We ran HSE06 on Ni₂AgSn in Ama2 and found that its DOS within ~0.2 eV of EF is 0.437 states/eV per atom. We ran r2SCAN on a film with its surfaces parallel to the (110) planes of CoPt₂Cu (around 8 Å in thickness) and found that its electron work function is 5.09 eV. As measured, NiWO4 (P2/c) has an ordered moment of 2.25 μB (for Ni, by neutron diffraction, on a single crystal). When nickel(II) tungstate in P2/c is calculated with SCAN+rVV10 (remark: not the ground state), the maximum local spin moment is 1.658 μB. When Ga substituting for Pt (site 1 of 3) in PtPdSi in Pm (1 in 12) is calculated with PBEsol, the DOS within ~0.4 eV of EF is 0.162 states/eV per atom. We ran HSE06 on the Ru₂Co₃Al₅(110) surface in P4/mmm (8.2 Å thick film) and found that its DOS within ~0.2 eV of EF is 0.355 states/eV per atom. We ran PBEsol on Va_Au⁰ in AuCu₃ in Pmmm (32 atoms per supercell) and found that its DOS within ~0.4 eV of EF is 0.302 states/eV per atom. We ran r2SCAN+D3(BJ) on the (100) surface of TaAsO5 in P4/n (16.6 Å film) and found that its electron affinity (EA) is 5.07 eV. We ran PBEsol on Mn₂Fe₃PtNi₂ in Pm (remark: doubtful) and found that its DOS within ~0.4 eV of EF is 1.135 states/eV per atom and its spin polarization near the Fermi level is -13.65 %. When La3Pd2Ag in R-3c is calculated with SevenNet-0 (machine-learned potential), the volume per atom is 29.2 Å3/atom. We ran r2SCAN+SOC on the TaAl(110) surface in I4₁/amd (11.1 Å thick film) and found that its DOS within ~0.2 eV of EF is 0.648 states/eV per atom. We ran HSE06 on Fe_Se (site 1 of 2) in rhombohedral indium(II) selenide (on 1 of 14 sublattice sites) (remark: doubtful: it includes the strain energy of another functional's geometry) and found that its energy of substitution is 3.85 eV. When C substituting for N (4-fold site) in NaLi2H3N2 in Pm (1 in 8) is calculated with HSE06, the lattice parameter a is 3.561 angstrom, the lattice parameter b is 3.584 angstrom, the unit-cell edge length c is 5.868 angstrom, the average bond length at the dopant site (2 nearest neighbors) is 1.107 angstrom and the ΔV_atom/V_atom is 1.737 %. We ran PBEsol+D3 on the Sr₄PbSe₅(100) surface in I4/m (19.6 Å thick film) (remark: doubtful: it includes the strain energy of another functional's geometry) and found that its specific surface energy is 0.72 J m-2. We ran PBEsol on HoFe3BC in P63/mmc and found that its net magnetic moment μ is 1.04 μB/atom. When Na_Ca (site 1 of 2) in Ca₃MnN₄ in Pmn2₁ (on 1 of 12 sublattice sites) is calculated with r2SCAN+rVV10 (remark: doubtful: it includes the strain energy of another functional's geometry), the energy of substitution is 2.04 eV. We ran LDA on O_F in RuAgF₆ in P3̄1c (x_O = 2.78%) (remark: doubtful: the moment doesn't fit the electron count, so bands are partly filled on this k-mesh) and found that its net spin magnetization integrated over the cell is 16.67 μB and its maximum local spin moment is 1.883 μB. When Si_C in Y₂CI₂ in R3̄m (on 1 of 7 sublattice sites) is calculated with r2SCAN+D3(BJ), the energy of substitution is -0.06 eV. We ran SevenNet-0 (machine-learned potential) on the CsPbTlBr₆(112̄0) surface in P312 (3.8 Å thick film) and found that its specific surface energy is 0.06 J m-2. We ran PBEsol on the Zr₆Fe₇(101̄1) surface in R3̄m (4.2 Å thick film) and found that its DOS within ~0.2 eV of EF is 1.368 states/eV per atom, its spin polarization near the Fermi level is -16.01 % and its maximum local spin moment is 2.292 μB. When Sb_Se (3-fold site) in V₂Se₃ in P2₁/m (on 1 of 18 sublattice sites) is calculated with rMS-RPBEl, the DOS within ~0.4 eV of EF is 0.680 states/eV per atom. We ran DD-r2SCANH on a neutral O interstitial in SrSbAsO6 in P312 (27-atom cell) and found that its calculated max. energy gap near EF is 6.016 eV and its calculated energy gap between occupied and unoccupied states is 6.016 eV. We ran MACE-MPA-0+D3(BJ) (machine-learned potential) on SnLaBiPbO6 in R3 and found that its Hill-averaged shear modulus GH is 25.15 GPa, its polycrystalline Young's modulus (Hill) is 68.40 GPa, its C11 is 141.2 GPa, its C12 is 85.99 GPa, its C13 is 71.51 GPa and its C33 is 72.70 GPa. We ran LDA on Al2Ge2O7 in P21/c (remark: doubtful) and found that its mh* (harmonic average over directions) is 1.778 m_e. When HgSnBi₂ in R3̄m is calculated with OFR2, the DOS within ~0.2 eV of EF is 0.576 states/eV per atom and the average electron speed at the Fermi level is 9.922 10⁵ m/s. We ran r2SCAN on Y_Lu in LuAuAl in P31m (on 1 of 9 sublattice sites) and found that its lattice parameter a is 7.144 angstrom, its unit-cell edge length c is 4.052 angstrom, its average bond length at the dopant site (11 nearest neighbors) is 3.134 angstrom and its ΔV_atom/V_atom is 0.568 %. When substitutional vanadium on the titanium site in Sr₂HfTiO₆ in C2/m (on 1 of 4 sublattice sites) is calculated with r2SCAN+rVV10, the net spin magnetization integrated over the cell is 1 μB and the maximum local spin moment is 0.822 μB. When Ag (Fm-3m) is measured, the work function is 4.3 eV (bulk). When the fcc elemental silver(311) surface (12.2 Å thick film) is calculated with LDA, the electron work function is 4.69 eV. We ran vdW-DF3-opt2 on Ti₄SiN₂ in Cmcm and found that its DOS within ~0.4 eV of EF is 0.522 states/eV per atom. We ran HSE06 on Sc_Hf in Hf₂GaAl₃ in R3̄m (on 1 of 8 sublattice sites) and found that its energy of substitution is -0.15 eV. We ran r2SCAN on Zn substituting for Au (4-fold site) in FrAuCl3 in I4/mmm (1 in 8) (remark: doubtful) and found that its net spin magnetization integrated over the cell is 0.500 μB and its maximum local spin moment is 0.092 μB. We ran r2SCAN on the (100) surface of Mn2Fe in C2/m (17.3 Å film) and found that its electron work function is 4.48 eV. We ran r2SCAN on MnBiS₂ in C2/m (remark: doubtful) and found that its volume per atom is 22.4 Å3/atom.